| crystal | symmetry | case | method | remark | result | measured |
|---|---|---|---|---|---|---|
| Bi2Se2ICl | P3m1 | 1 + 1 superlattice | PET-OMat-S+D3(BJ) (machine-learned potential) | - | shear modulus (VRH average) 12.31 GPa; Young's modulus E in the Hill approximation 31.39 GPa; maximum zone-centre vibrational frequency of the computational cell 198.8 cm-1; ν_VRH 0.275 | - |
| TaTiSi4 | F222 | 1 + 1 superlattice | DFT-PBEsol | - | K_0 174 GPa | - |
| Te2Se | - | freestanding sheet, bilayer, parallel stacking, Te over Te | DFT (LDA) | doubtful: a label or description may not fit the structure that was computed | bilayer binding energy 0.350 J/m² | - |
| Rb2AgCuTe2 | P-6m2 | - | TPSSh | - | calculated band gap 1.11 eV | - |
| Sn2Pb2SSeTe2 | R-3m | 4/4 superlattice | DFT-r2SCAN | - | ΔE_f -0.45 eV atom⁻¹ | - |
| BaSrO4 | C2/m | 1/1 superlattice | DFT-HSE06 | - | mean bond length at the Sr site for 8-fold coordination 2.627 Å; mean bond length at the Ba site for 8-fold coordination 2.742 Å | - |
| Hf2Al3 | Fdd2 | - | DFT-r2SCAN | - | density ρ 8.127 g/cm3; mean nearest-neighbour distance 2.709 Å; a 9.479 Å; length of lattice vector b 13.75 Å; c-axis length 5.494 Å; mean bond length at the Hf site for 13-fold coordination 3.059 Å | density = 8.036 g/cm³ (X-ray), a = 9.529, b = 13.763, c = 5.522 Å (on the paper's own axes) |
| Y4C2SeS | R3m | 1 + 1 superlattice | PET-OMat-S+D3(BJ) (machine-learned potential) | - | shear modulus (VRH average) 63.75 GPa; Young's modulus E in the Hill approximation 158.5 GPa; elastic stiffness constant C11 189.8 GPa; elastic stiffness constant C12 57.99 GPa; elastic stiffness constant C13 49.70 GPa; elastic stiffness constant C33 234.9 GPa | - |
| ZrNi2Ge2 | I4/mmm | - | PBEsol+DMFT | - | highest long-lived on-site d-electron moment in the paramagnetic (PM) phase 0.071 Bohr magnetons; largest instantaneous d-electron local moment 0.970 Bohr magnetons; quasi-particle mass in units of the bare band mass 1.182 | - |
| Pd3AuIn | C2/c | - | DFT-PBEsol | - | electronic density of states near the Fermi level (within about 0.4 eV) 0.432 states/eV per atom | - |
| HfZrTi2Te8 | P2/m | 1/1 superlattice | r²SCAN+D3(BJ) | doubtful: the k-mesh, or the interpolation on it, may be too coarse | electronic density of states near the Fermi level (within about 0.4 eV) 0.377 states/eV per atom | - |
| HfZrSSe3 | Pm | - | rev-vdW-DF2 | - | cell volume per atom 24.4 Å3/atom | - |
| ScSF | P4/nmm | - | TASK | - | average electron effective mass 0.51 m0 | - |
| AlGaN2 | R3m | 1/1 superlattice | DFT-r2SCAN | - | Θ_D (elastic) 755.1 K | - |
| HfInN2 | P4/mmm | 1 + 1 superlattice | rev-vdW-DF2 | - | cell volume per atom 12.6 Å3/atom | - |
| Nb3Rh | Pm-3n | - | WC | - | electronic density of states near the Fermi level (within about 0.4 eV) 0.934 states/eV per atom | - |